Formula & Space group & System & Functional & Remark & Result & experiment \\
\hline
V$_2$Hf$_2$O$_7$ & C2/m, #12 & - & r²SCAN & - & largest spin moment on one atom 1.876 μB & - \\
Cs$_2$NaVI$_6$ & P-3m1, #164 & - & HSE & doubtful: the cells may be in different spin or electronic states, so their differences needn't come from the stated change & largest spin moment on one atom 2.025 μB & - \\
CoAl2SeO8 & Cmmm & on the lattice of CoAl2TeO8 & MS1 & - & largest spin moment on one atom 0.687 μB & - \\
scheelite-type samarium arsenate & - & +1.6% biaxial strain in the (001) plane & PBEsol+SOC & - & largest spin moment on one atom 4.930 μB; largest orbital moment on one atom, in size 2.080 μB & - \\
Ta$_2$VO$_6$ & P4$_2$/mnm, #136 & +3% biaxial strain in the (001) plane, other dimensions held & LDA & not the ground state & largest spin moment on one atom 2.413 μB & - \\
Cr$_2$Se$_2$ClI & Pmm2, #25 & - & MVS & - & largest spin moment on one atom 3.249 μB & - \\
NiNb$_2$O$_6$ (nickel niobate) & Cmmm, #65 & - & HSE & not the ground state & largest spin moment on one atom 1.725 μB & - \\
CoCl2 & Fm-3m & - & r2SCAN+SOC & not the ground state & largest spin moment on one atom 2.610 μB; largest orbital moment on one atom, in size 0.088 μB & CoCl2 (rhombohedral, R-3m): ordered moment 3.1 μB (for Co, neutron diffraction) \\
HgMnCl$_6$ & C2/m, #12 & - & SCAN+rVV10 & - & largest spin moment on one atom 2.920 μB & - \\
CrAs2Se6 & R3 & +1.6% biaxial strain in the (0001) plane & HSE & - & largest spin moment on one atom 3.017 μB & - \\
Cs$_2$MnF$_6$ (cesium hexafluoromanganate(IV)) & P-3m1, #164 & -1% biaxial strain in the (0001) plane & B1WC & - & largest spin moment on one atom 2.812 μB & - \\
Sr$_2$FeCuO$_4$ & C2/m, #12 & at 4.5 GPa & r²SCAN & - & largest spin moment on one atom 2.595 μB & - \\
RuYF$_6$ & R-3m, #166 & - & r²SCAN & doubtful & largest spin moment on one atom 0.704 μB & - \\
MnSnCl6 & P312 & on the lattice of MgSnCl6 & PBEsol+U+SOC & - & largest spin moment on one atom 4.581 μB; largest orbital moment on one atom, in size 0.001 μB & - \\
V$_5$S$_8$ (pentavanadium octasulfide) & C2/m, #12 & - & HSE & - & largest spin moment on one atom 1.957 μB & ordered moment 1.5 μB (for V, neutron diffraction) \\
RbNaIrF$_6$ & P312, #149 & - & HSE & - & largest spin moment on one atom 0.636 μB & - \\
MgBeMn2Te4 & Cm & +1.5% uniaxial strain along [010] & r²SCAN & - & largest spin moment on one atom 4.358 μB & - \\
MgMn4S3Se2 & R3m & - & HSE12 & not the ground state & largest spin moment on one atom 4.630 μB & - \\
Sr$_2$Mn$_2$OSe$_2$F$_2$ & I4/mmm, #139 & spins ferromagnetic & r²SCAN & - & largest spin moment on one atom 4.447 μB & - \\
YTiF$_6$ & Fm-3m, #225 & -0.5% biaxial strain in the (110) plane & HSE & - & largest spin moment on one atom 0.905 μB & - \\
BaLuCr$_2$O$_6$ & P1, #1 & - & PBE+U & - & largest spin moment on one atom 2.880 μB & - \\
NiMoO$_4$ (nickel molybdate) & Cmcm, #63 & spins parallel & HSE & - & largest spin moment on one atom 1.711 μB & NiMoO4 (C2/m): ordered moment 1.62 μB (for Ni, 1.5 K, neutron powder diffraction) \\
InMnVF$_6$ & P-31c, #163 & - & MS-B86bl & - & largest spin moment on one atom 4.611 μB & - \\
CmO$_2$ & Fm-3m, #225 & -1.5% biaxial strain in the (111) plane, other dimensions held & PBEsol+U & - & largest spin moment on one atom 6.409 μB & - \\